Simulation summary

MgCdZn2S4 in Amm2; r2SCAN; m$_h$* (harmonic average over directions) 0.479 m0
alpha-GeSe in #62, -0.75% axial strain in the [001] direction; r²SCAN+rVV10; lattice parameter a 11.02 Å; b-axis length 3.815 Å; lattice parameter c 4.501 Å; density 5.325 g cm⁻³; average nearest-neighbor distance ⟨d$_{NN}$⟩ 2.555 Å; shortest Se nearest-neighbour distance 2.555 Å; vs measured: GeSe (orthorhombic layered, Pnma): a = 4.44, b = 3.86, c = 10.81 Å (on the paper's own axes); unstrained GeSe (orthorhombic, Pnma): density 5.52 g/cm³
TaSiC$_2$ in #156; LAK; electronic DOS in a window of about ±0.4 eV centered on the Fermi energy 0.258 states/eV per atom
HfNiSi2 in Pmm2; PBEsol; electronic DOS in a window of about ±0.4 eV centered on the Fermi energy 0.408 states/eV per atom
ZnSiN$_2$ in #160, +0.8% (0001) biaxial strain; PET-MAD-S 1.6+D3(BJ) (machine-learned potential); cell volume per atom 10.4 Å³/atom
InAl$_5$P$_2$As$_4$ in #25; HSE06@PBE; calculated lowest direct bandgap 2.043 eV
tetragonal PbTiO$_3$, +0.8% (001) biaxial strain; PBE (remark: doubtful: it relaxed to a cell whose proportions differ from the given one's by over 8%); cell volume per atom 14.1 Å³/atom; vs measured: unstrained PbTiO3 (P4mm): volume 12.67 Å³/atom (158 K, diffraction)
Al$_2$CO in #187; LDA; cell volume per atom 10.1 Å³/atom
K$_2$PdCl$_4$ in #123; r2SCAN (remark: doubtful); m$_h$* (harmonic average over directions) 2.720 m0
Zn$_2$SSe in #115, +2.4% (110) biaxial strain; revPBE+D3 (remark: without LO-TO splitting); highest-frequency Γ mode without LO–TO splitting 302 cm-1
Si$_2$As$_2$O in #36; SevenNet-l3i5 (machine-learned potential); cell volume per atom 20.1 Å³/atom
PbSnO$_2$ in #99, +2.4% (001) biaxial strain; LDA; cell volume per atom 17.9 Å³/atom
cubic Mg$_2$Sn; PET-OMAD-S (machine-learned potential); Voigt–Reuss–Hill shear modulus 21.65 GPa; VRH Young's modulus 55.63 GPa; single-crystal elastic constant C11 66.41 GPa; single-crystal elastic constant C12 31.42 GPa; single-crystal elastic constant C44 24.96 GPa; Poisson's ratio ν$_H$ in the Hill approximation 0.285; vs measured: shear modulus 34.2 GPa (single crystal, isotropic average of measured single-crystal elastic constants), C11 82.4 GPa (sound velocities), C12 20.8 GPa (300 K), C44 36.6 GPa (300 K)
D023 ZrAl$_3$; TPSS; cell volume per atom 17.2 Å³/atom; vs measured: volume 17.28 Å³/atom (diffraction)
SiGe$_5$N$_8$ in #82, -1% (001) biaxial strain; PBE (remark: doubtful); m$_h$* (harmonic average over directions) 1.476 m0
4H-SiC, initially P63mc, polymorph 1; vdW-DF-cx; Voigt–Reuss–Hill shear modulus 188.0 GPa; VRH Young's modulus 438.3 GPa; energy relative to the P-6m2 phase -602.3 meV/atom; Poisson's ratio ν$_H$ in the Hill approximation 0.166; Vickers hardness (empirical model) 28.39 GPa; vs measured: Young's modulus 440 GPa (4-layer polytype, ceramic, mixed 4H/6H, powder with 0.22 wt% O, 3.19 g/cm3), Poisson's ratio 0.14 (4H, single crystal, 298 K), Knoop hardness 24.47 GPa (4-layer polytype, ceramic, 300 g load, mixed 4H/6H, powder with 0.22 wt% O); SiC (phase not stated): shear modulus 168 GPa (298 K)
Ga$_6$Se$_2$Te$_7$ in #12; r²SCAN+D3(BJ); density 6.396 g cm⁻³; average nearest-neighbor distance ⟨d$_{NN}$⟩ 2.634 Å; lattice parameter a 6.884 Å; b-axis length 11.91 Å; lattice parameter c 9.601 Å; β (conventional cell) 104.3 degrees
Zr$_6$Al$_2$CO in #12, +1.2% (001) biaxial strain; LDA; cell volume per atom 17.1 Å³/atom
SrCaTi$_2$O$_6$ in #107; r2SCAN; electron effective mass m* 0.64 m0
LaPb$_2$NbO$_6$ in #25; SevenNet-0+D3(BJ) (machine-learned potential); wavenumber of the lowest-lying optical phonon at the Brillouin zone centre (negative if imaginary) -121.5 cm-1
Li$_2$NbVF$_6$ in #146, +2.25% [0001]/[11-20] shear strain; r2SCAN (remark: doubtful); m$_h$* (harmonic average over directions) 3.084 m0
monoclinic ordered MgTe0.25Se0.25S0.5 in Cm, #8; MS2; calculated E$_{gap}$ 2.57 eV
Hf$_2$N$_2$O in #36; PBE; lattice parameter a 10.92 Å; b-axis length 6.382 Å; lattice parameter c 5.829 Å; density 6.554 g cm⁻³; average nearest-neighbor distance ⟨d$_{NN}$⟩ 1.986 Å
GaTaN$_2$O in #12, fixed AlTaN$_2$O cell; PBEsol; calculated E$_{gap}$ 1.10 eV
Pd$_2$CoNiO$_4$ in #10, -3% axial strain in the [001] direction; LDA; electronic DOS in a window of about ±0.2 eV centered on the Fermi energy 0.591 states/eV per atom; spin polarisation of the electronic states near the Fermi level 33.62 %; largest atomic spin magnetic moment 0.434 Bohr magnetons
MgGeSi in #160; PBE; density 3.395 g cm⁻³; average nearest-neighbor distance ⟨d$_{NN}$⟩ 2.609 Å; lattice parameter a 3.848 Å; lattice parameter c 14.30 Å; avg. NN distance at the Mg site (8 neighbors) 2.894 Å
CdCl2-type CoCl$_2$, +0.8% axial strain in the [11-20] direction; vdW-DF-C09; cell volume per atom 18.4 Å³/atom; vs measured: unstrained CoCl2 (R-3m): volume 21.09 Å³/atom (diffraction)
layered hexagonal AlN in P63/mmc, +1.2% uniaxial strain along [0001]; PBE; calculated lowest direct bandgap 3.183 eV; vs measured: AlN (F-43m): smallest direct gap 5.93 eV (film, spectroscopic ellipsometry)
LaYO$_3$ in #156; PBE; calculated E$_{gap}$ 4.04 eV
YGa$_3$O$_6$ in #146, -1% (0001) biaxial strain; PBE; cell volume per atom 10.9 Å³/atom
Sr2WO5 in Pnma, +1% biaxial strain in the (001) plane; MACE-MPA-0 (machine-learned potential); E$_{strain}$ 1.434 meV/atom; avg. in-plane stress (+ = tension) 1.564 GPa
WSSe in P-6m2, P-6m2 order with 5% unlike pairs; GFN1-xTB (tight binding); cell volume per atom 17.9 Å³/atom